DFT results

formula, space group, system, method, remark, result, experiment
orthorhombic TaMo, #65, -, PBEsol, doubtful: it includes the strain energy of another functional's geometry, formation energy -0.09 eV atom⁻¹, -
orthorhombic TlPbCl₂Br, #51, -, SevenNet-l3i5 (machine-learned potential), -, formation energy -1.03 eV atom⁻¹, -
orthorhombic ordered In₀.₅Al₀.₅BP₂, #38, +2% uniaxial deformation along [001], PET-MAD-S 1.6+D3(BJ) (machine-learned potential), without LO-TO splitting, maximum zone-center phonon frequency (no LO-TO splitting) 676 cm⁻¹, -
Nb5N6, P63/mcm, -, PBE, -, formation energy -1.14 eV atom⁻¹, -
orthorhombic Ti₃MoAl₈, #38, "under uniaxial strain of +1.5% in the [100] direction, other dimensions fixed", LDA, -, density of states N(E) averaged over approximately EF ± 0.4 eV 0.584 states/eV per atom, -
cubic Hg₂VO₄, #227, -, PBE+U, -, largest atomic spin magnetic moment 0.000 Bohr magnetons, -
tetragonal K₄OI₂, #139, under biaxial strain of -1% in the (100) plane, PET-OMat-S+D3(BJ) (machine-learned potential), -, E_strain 0.831 meV per atom; average in-plane stress (tensile positive) -0.406 GPa, -
GaN, -, -2% uniaxial deformation along [11̄00], PET-OMat-S (machine-learned potential), without LO-TO splitting, maximum zone-center phonon frequency (no LO-TO splitting) 669 cm⁻¹, "unstrained GaN (P63mc): highest zone-centre phonon 692 cm⁻¹ (300 K, inelastic x-ray scattering)"
cubic EuOs₄Bi₁₂, #204, -, PBE+U, -, lattice constant a 9.844 Å, -
NbWS₂Se₂, -, nanosheet, PBEsol, -, lattice constant a 3.293 Å; b-axis lattice constant 5.715 Å; average nearest-neighbor distance 2.451 Å; height difference Δz between the highest and lowest atoms 3.247 Å; minimum first-shell coordination distance d_min of W 2.396 Å; longest W bond length in the first coordination shell 2.540 Å, -
skutterudite IrSb₃, -, -, PET-OMAD-S (machine-learned potential), -, mean atomic volume 25.0 Å3/atom, volume 24.76 Å³/atom (diffraction)
triclinic Li₂CuW₂O₈, #2, +1.5% uniaxial deformation along [100], revPBE, -, electron effective mass 1.26 m₀, -
trigonal InB₃N₂P₂, #156, -, LDA, -, density of states N(E) averaged over approximately EF ± 0.2 eV 0.282 states/eV per atom, -
hexagonal CuIn, #187, -, r2SCAN, -, theoretical density 8.423 g/cm³; average nearest-neighbor distance 2.749 Å; lattice constant a 3.130 Å; c-axis length 4.144 Å; mean distance d_avg of the 12 nearest atoms from the Cu site 2.940 Å, -
GeSSe, -, "nanosheet, lattice fixed to that of SnSSe", PBE, doubtful, electron affinity 6.19 eV, -
SnSe, -, nanosheet, PW91, -, direction-averaged hole mass mh (harmonic mean) 0.142 m₀, -